First-principles data

compound & space group & case & lab value & theory & remark & result \\
\hline
HfZr3O8 & I-42m & - & - & HSE06@PBE & - & theoretical band gap 6.2 eV \\
beta-Sn3N4 & P63/m & - & Sn3N4 (γ, spinel, Fd-3m): band gap = 1.55 eV & HSE06+D3(BJ) & - & theoretical direct gap E$_g$,dir 1.373 eV \\
ScGe$_2$SbTe$_5$ & #156 & -3% (0001) biaxial strain & - & GW (G₀W₀@PBE) & - & theoretical direct gap E$_g$,dir 0.523 eV \\
RhRu$_2$ & #164 & - & - & r²SCAN & - & mean density of states in a window of roughly ±0.2 eV centred on E$_F$ 1.045 states/eV per atom; mean Fermi speed 5.441 10⁵ m/s \\
Cd$_2$PI & - & 2D form & - & PBE+D3(BJ) & - & valence band maximum below the vacuum level 4.3 eV \\
CuAu-type InGaAs$_2$ & - & +1.5% (001) biaxial strain & - & PET-MAD-S 1.6 (machine-learned potential) & without LO-TO splitting & ω$_{max}$(Γ) 235 cm-1 \\
Mg$_2$Cd$_2$HgTe$_5$ & #160 & - & - & GGA-PBEsol & - & ρ 5.436 g/cm³; average nearest-neighbor distance 2.801 Å; lattice parameter a 4.588 Å; c lattice constant 55.92 Å; average distance from the Te site to its 4 nearest neighbors 2.805 Å \\
In2Al4AsPSb4 & P3m1 & - & - & PET-OMAD-S+D3(BJ) (machine-learned potential) & without LO-TO splitting & ω$_{max}$(Γ) 419 cm-1 \\
HfMoO$_5$ & #107 & pressurized to 2.5 GPa & - & PET-OMat-S (machine-learned potential) & - & mean atomic volume 19 Å³/atom \\
ThO2 & I41/amd & - & ThO2 (Fm-3m): volume = 14.57 Å³/atom (diffraction) & GGA-PBEsol & - & mean atomic volume 19 Å³/atom \\
Sn$_2$Pb$_3$CGe$_4$ & #44 & - & - & PET-OMAD-S (machine-learned potential) & - & bulk modulus B$_0$ 50 GPa \\
NaPt$_2$ & #227 & in the CaPt$_2$ lattice & - & WC & - & mean density of states in a window of roughly ±0.2 eV centred on E$_F$ 0.437 states/eV per atom \\
RePdAgIn & #216 & pressurized to 4 GPa & - & SCAN & - & D(E$_F$) 0.406 states/eV per atom; mean Fermi speed 5.727 10⁵ m/s; spin polarization near E$_F$ 19.06 %; highest spin moment of any atom 2.162 μB \\
Mo (molybdenum) & - & - & - & GGA-PBEsol & - & mean density of states in a window of roughly ±0.2 eV centred on E$_F$ 0.631 states/eV per atom; mean Fermi speed 7.742 10⁵ m/s \\
galena (PbS) & Fm-3m & - & density = 7.6 g/cm³ (cubic, 298 K), a = 5.93 Å (single crystal, 300 K) & GGA-PBE & - & ρ 7.331 g/cm³; average nearest-neighbor distance 3.004 Å; lattice parameter a 6.007 Å; average distance from the S site to its 6 nearest neighbors 3.004 Å \\
Ge$_8$S$_3$Se$_2$Te$_3$ & #12 & - & - & GGA-PBEsol & - & mean atomic volume 22 Å³/atom \\